First-principles data

compound & space group & system & functional & remark & result & experiment \\
\hline
rock-salt ZnSe & - & biaxial ε$_∥$ = +1%, (001) plane & DFT (r2SCAN) & - & lowest zone-center optical phonon frequency (negative if imaginary) -30.25 cm-1 & - \\
ordered LaZn$_{0.5}$Cd$_{1.5}$ & P$\bar{6}$m2 & - & DFT (r2SCAN) & - & V/N 26 Å3/atom & - \\
Sc$_6$In$_4$GaSn & I4/mmm & - & hybrid DFT (HSE06) & - & calculated band-gap energy 0.0 eV & - \\
NaZrPO5 & C2/c & - & r²SCAN+D3(BJ) & doubtful & hole effective mass (harmonic mean over directions) 0.864 m_e & - \\
AgGa5Te8 & P-42m & - & DFT (r2SCAN) & without LO-TO splitting & highest-frequency Γ mode without LO–TO splitting 236 cm-1 & - \\
Li$_2$Al & Cmmm & - & DFT (r2SCAN) & - & N(E) within ~0.2 eV of E$_F$ 0.259 states/eV per atom & - \\
ordered Si$_{0.4375}$Ge$_{0.5625}$ & P3m1 & +0.8% [0001] uniaxial strain & PET-OMat-S (machine-learned potential) & without LO-TO splitting & highest-frequency Γ mode without LO–TO splitting 465 cm-1 & - \\
SrCa3Hg8 & Cm & - & hybrid DFT (HSE06) & doubtful & N(E) within ~0.4 eV of E$_F$ 0.432 states/eV per atom & - \\
SnSe$_2$ & R$\bar{3}$m & pressurized to 1.5 GPa & rVV10 & without LO-TO splitting & highest-frequency Γ mode without LO–TO splitting 225 cm-1 & - \\
Hf$_3$As$_4$ & I$\bar{4}$3d & - & DFT (r2SCAN) & - & N(E) within ~0.4 eV of E$_F$ 0.161 states/eV per atom & - \\
V4C3O & Cmmm & - & r²SCAN+rVV10 & - & V/N 9 Å3/atom & - \\
YVOSe$_2$ & C2/m & pressurized to 2.5 GPa & DFT (r2SCAN) & - & lowest zone-center optical phonon frequency (negative if imaginary) 81.33 cm-1 & - \\
B$_2$AsN & P$\bar{4}$m2 & biaxial ε$_∥$ = +1%, (001) plane & DFT-PBEsol & - & ΔE vs. the undeformed cell 2.275 meV per atom; mean in-plane normal stress in the tension-positive convention 4.274 GPa & - \\
TiAgB & Cmcm & biaxial ε$_∥$ = -1.2%, (100) plane & DFT (r2SCAN) & doubtful & ΔE vs. the undeformed cell 2.823 meV per atom & - \\
OsAgO$_4$ & I$\bar{4}$ & - & MACE-MPA-0 (machine-learned potential) & doubtful: it relaxed to a cell whose proportions differ from the given one's by over 8% & lowest zone-center optical phonon frequency (negative if imaginary) 26.86 cm-1 & - \\
TeO3 & R-3c & +2% uniaxial strain along [0001] & DFT (r2SCAN) & - & V/N 12 Å3/atom & unstrained TeO3 (R-3c): volume = 11.35 Å³/atom (diffraction) \\
AlB$_2$P$_2$As & I$\bar{4}$m2 & biaxial ε$_∥$ = -1%, (001) plane & PBEsol on HSE06 bands + SOC & - & electron mobility μ$_e$ normal to the strain plane at 300 K 820.4 cm² V⁻¹ s⁻¹ & - \\
Sc$_6$Co$_3$InGa$_2$ & Cmmm & - & DFT-PBEsol & - & formation energy per atom -0.5 eV/atom & - \\
W$_3$Te$_4$ & P6$_3$/m & - & DFT (LDA) & - & N(E) within ~0.4 eV of E$_F$ 0.559 states/eV per atom & - \\
SrLaAsS & R3m & under +3.6% shear between [11$\bar{2}$0] and [0001] & vdW-DF-cx & - & ΔE vs. the undeformed cell 5.430 meV per atom; stress in shear 1.685 GPa & - \\
CsAgHfF$_6$ & P312 & under +2.25% shear between [1$\bar{1}$00] and [11$\bar{2}$0] & hybrid DFT (HSE06) & - & mean NN distance 2.179 Å; minimum first-shell distance around Ag 2.502 Å; maximum first-shell bond length around silver 2.515 Å & - \\
NbS$_2$H & R3m & - & PET-MAD-S 1.6+D3(BJ) (machine-learned potential) & - & lowest zone-center optical phonon frequency (negative if imaginary) 242.1 cm-1 & - \\
BeCu$_2$BrCl$_3$ & Cm & biaxial ε$_∥$ = -1.6%, (010) plane & DFT-PBEsol & without LO-TO splitting & highest-frequency Γ mode without LO–TO splitting 549 cm-1 & - \\
TiAlN$_2$ & I4$_1$/amd & - & SG4 & - & V/N 9 Å3/atom & - \\